Calculated properties

Q: What does MACE-MPA-0 (machine-learned potential) give for ScTaV2Re2 (Imm2)?
A: The min. optical phonon freq. at Γ (imag. as negative) is 85.37 cm^-1.

Q: What does DFT-PBE give for cubic strontium fluoride (No. 225)?
A: The min. optical phonon freq. at Γ (imag. as negative) is 196.4 cm^-1, the one-third of the trace of the high-frequency dielectric tensor is 2.217, the n_∞ (orientational average) is 1.489 and the optical birefringence (extraordinary minus ordinary) is 0.000.
Experimentally, it has an electronic permittivity of 2.07 (fluorite) and a refractive index of 1.4371 (at 632.8 nm).

Task: estimate the DFT (LDA) result for sulvanite copper niobium sulfide (uniaxially strained by -1% along [001]).
Answer: min. optical phonon freq. at Γ (imag. as negative) 88.75 cm^-1

Task: estimate the DFT-PBE result for Sc2InBN4 (P3m1).
Answer: min. optical phonon freq. at Γ (imag. as negative) -339.8 cm^-1

Q: What does DFT-PBE give for In2Tl (No. 191) (same cell size and shape as TlBi2) (remark: doubtful: differences from other cells or methods may come from unequal k-meshes, smearings or other settings)?
A: The min. optical phonon freq. at Γ (imag. as negative) is 29.79 cm^-1.

Q: What does DFT-PBEsol give for rock-salt magnesium sulfide (uniaxially strained by -1.5% along [001])?
A: The min. optical phonon freq. at Γ (imag. as negative) is 234.2 cm^-1, the one-third of the trace of the high-frequency dielectric tensor is 5.479, the n_∞ (orientational average) is 2.341 and the optical birefringence (extraordinary minus ordinary) is -0.013.
Experimentally, unstrained MgS (Fm-3m) has a refractive index of 2.271 (at 589 nm, 298 K). Experimentally, unstrained MgS (rock-salt, Fm-3m) has an electronic permittivity of 5.11.

Q: What does rigid-ion Morse (force field) give for GeSi3O8 (Pmmm) (+2.25% shear strain between [001] and [100])?
A: The min. optical phonon freq. at Γ (imag. as negative) is 130.2 cm^-1.

Task: estimate the SevenNet-0 (machine-learned potential) result for BiRuSc2O6 (No. 146).
Answer: min. optical phonon freq. at Γ (imag. as negative) 95.53 cm^-1